Computed values

Within DFT-LDA, NiCl₂ [Fm3̄m] (at 3 GPa) (remark: doubtful: it includes the strain energy of another functional's geometry) is found to have an enthalpy relative to the R3̄m phase of 522.2 meV per atom.
Within DFT-LDA, NiTi₃Si₈ [Pm3̄m] is found to have a ρ_calc of 3.735 g/cm3, a mean nearest-neighbor separation of 2.318 Å, an a-axis length of 5.747 Å and a ⟨d⟩ from the Ti site to its 8 NNs of 2.587 Å.
Within SevenNet-l3i5 (machine-learned potential), TiO2 [Fd-3m] is found to have a formation enthalpy of -3.02 eV atom⁻¹. Experiment gives TiO2 (phase not stated) a formation enthalpy of -939.7 kJ/mol (298.15 K).
Within GGA-PBEsol, an ultrathin sheet of Mo₂SeS₃ (+1.6% uniaxial strain along a shortest lattice vector) is found to have an a-axis length of 6.438 Å, a unit-cell edge length b of 10.94 Å, a mean nearest-neighbor separation of 2.407 Å, a thickness d from the bottommost to the topmost atom of 3.425 Å, a shortest Se–neighbor distance in the first coordination shell of 2.514 Å and a maximum distance from Se to its first-shell neighbors of 2.524 Å.
NiBa₃P₂O [P4/mmm] was studied in r2SCAN meta-GGA (remark: doubtful: it includes the strain energy of another functional's geometry), where its formation enthalpy equals -1.26 eV atom⁻¹.
Na₂Cs₃Cl₅ [P4/mmm] was studied in DFT-LDA, where its electron effective mass m* equals 0.40 m0.
TiSnPb₂O₆ [P4/mmm] was studied in revPBE (remark: doubtful: it includes the strain energy of another functional's geometry), where its formation enthalpy equals -1.62 eV atom⁻¹.
Within PBE+D3(BJ), MoHfSe₄ [P3̄m1] is found to have a formation enthalpy of -0.85 eV atom⁻¹.
Within rSCAN, 39R-SiC [R3m] (remark: doubtful: it includes the strain energy of another functional's geometry) is found to have a formation enthalpy of -0.36 eV atom⁻¹. Measurements on SiC (phase not stated) find a formation enthalpy of -15 kcal/mol (298 K).
Within SevenNet-0 (machine-learned potential), stannite Cu2MnSnSe4 [I-42m] (+1.8% shear strain between [001] and [100]) is found to have a strain energy of 0.437 meV per atom and a shear stress of 0.319 GPa.
Within DFT-LDA, AuPt [Pm3̄m] is found to have an electronic DOS in a window of about ±0.2 eV centered on the Fermi energy of 0.691 states/eV per atom, a mean Fermi speed of 4.974 10⁵ m/s, a Hill shear modulus of 35.94 GPa, a VRH-averaged elastic modulus E of 102.8 GPa and a ΔE relative to the CuPt-type structure of 95.77 meV per atom.
Within PET-MAD-S 1.6 (machine-learned potential), SnC [P6̄m2] (remark: doubtful: it includes the strain energy of another functional's geometry) is found to have a formation enthalpy of 1.63 eV atom⁻¹.
Al₆Fe₆Gd [Immm] was studied in PBE+U, where its maximum local spin moment equals 7.000 μB.
Nb₂O₅ [Pmm2] (+1.5% biaxial strain in the (001) plane) was studied in PET-MAD-S 1.6 (machine-learned potential), where its strain energy equals 5.266 meV per atom and its mean in-plane stress (negative in compression) equals 4.536 GPa.
Within r2SCAN meta-GGA, W₂S₃Se [Cm] (-2% biaxial strain in the (100) plane) is found to have a calculated band-gap energy of 1.05 eV.
Within PET-OMat-S (machine-learned potential), NiPd₂PtGe₄ [Pm] is found to have a bulk modulus B_0 of 125 GPa.
Within Stillinger-Weber (force field), Zn₂Hg₃Cd₃Se₈ [Cmm2] (+1.6% biaxial strain in the (001) plane) is found to have a lowest zone-center optical phonon frequency (negative if imaginary) of 52.31 1/cm.
Within DFT-LDA, Pd₂SrAsSb [I4mm] (remark: doubtful: it includes the strain energy of another functional's geometry) is found to have a formation enthalpy of -0.77 eV atom⁻¹.
HfSiO₄ [I4̄m2] (+1.5% biaxial strain in the (001) plane, other dimensions held) was studied in RPBE, where its strain energy equals 6.095 meV per atom and its mean in-plane stress (negative in compression) equals 5.341 GPa.
A sheet of TaMoTe4 was studied in GGA-PBEsol, where its electronic DOS in a window of about ±0.2 eV centered on the Fermi energy equals 0.717 states/eV per atom.
Al₂PAs [P3m1] (+1% biaxial strain in the (0001) plane) was studied in GFN1-xTB (tight binding), where its strain energy equals 1.851 meV per atom and its mean in-plane stress (negative in compression) equals 1.370 GPa.
MoAs₂ [C2/m] (on the lattice of NbAs2) was studied in r2SCAN+rVV10, where its electronic DOS in a window of about ±0.2 eV centered on the Fermi energy equals 0.422 states/eV per atom.
Within GGA-PBE, B2 NiMn (remark: not the ground state) is found to have an a-axis length of 2.896 Å, a ρ_calc of 7.769 g/cm3, a mean nearest-neighbor separation of 2.508 Å, a shortest Ni–neighbor distance in the first coordination shell of 2.508 Å and a maximum distance from Ni to its first-shell neighbors of 2.508 Å. When it is measured, a = 2.97 Å (β, cubic, powder, precipitate isolated from aged Fe-Ni-Mn martensite, X-ray diffraction).
Ti₂SiGe [Pmmm] was studied in revTPSS (remark: doubtful: it includes the strain energy of another functional's geometry), where its formation enthalpy equals -0.62 eV atom⁻¹.
Within r2SCAN meta-GGA, beta-AlNi (+1% biaxial strain in the (001) plane) is found to have a cell volume per atom of 11.8 Å³ per atom. In the lab, unstrained AlNi (Pm-3m) shows a volume of 11.96 Å³/atom (diffraction).
Within revPBE, GeY₂S₄ [I4̄m2] is found to have a calculated band-gap energy of 1.27 eV.
Within SevenNet-l3i5 (machine-learned potential), GaInPSb [R3m] (-1.5% uniaxial strain along [11-20]) is found to have a cell volume per atom of 28.1 Å³ per atom.
BAlNP [R3m] (+1% biaxial strain in the (0001) plane) was studied in GGA-PBEsol, where its strain energy equals 2.954 meV per atom and its mean in-plane stress (negative in compression) equals 4.185 GPa.
Within SevenNet-l3i5+D3(BJ) (machine-learned potential), Zn₂HgCd₅Se₈ [P3m1] (-1% uniaxial strain along [0001]) is found to have a strain energy of 0.485 meV per atom and a uniaxial stress σ (positive in tension) of -0.566 GPa.
Within GGA-PBEsol, cotunnite-type SrH2 [Pnma] is found to have a formation enthalpy of -0.59 eV atom⁻¹. In the lab, it shows a formation enthalpy of -42.2 kcal/mol (orthorhombic).
Within rVV10, Ge₂Ga₂Te₅ [P3̄m1] (+1.2% biaxial strain in the (0001) plane) is found to have a mean in-plane stress (negative in compression) of 0.765 GPa.
SnGe₃O₈ [Cmmm] (-4.5% uniaxial strain along [001]) was studied in GGA-PBE, where its hole effective mass (harmonic mean over directions) equals 1.450 m0, its strain energy equals 26.30 meV per atom and its uniaxial stress σ (positive in tension) equals -18.30 GPa.